When orthorhombic Ba2SiO4 [Pnma] is calculated with r²SCAN (remark: without LO-TO splitting), the highest Γ-point phonon frequency is 933 cm^-1. Experiment gives it a highest zone-centre phonon of 910 cm⁻¹ (powder, Raman).

When ilmenite KSbO3 is calculated with r²SCAN (remark: without LO-TO splitting), the highest Γ-point phonon frequency is 656 cm^-1.

When RbVMoO6 [Pnma] is calculated with r²SCAN (remark: without LO-TO splitting), the highest Γ-point phonon frequency is 1038 cm^-1.

When K2Cu2HfTe4 [C222] is calculated with r2SCAN+rVV10 (remark: without LO-TO splitting), the highest Γ-point phonon frequency is 209 cm^-1.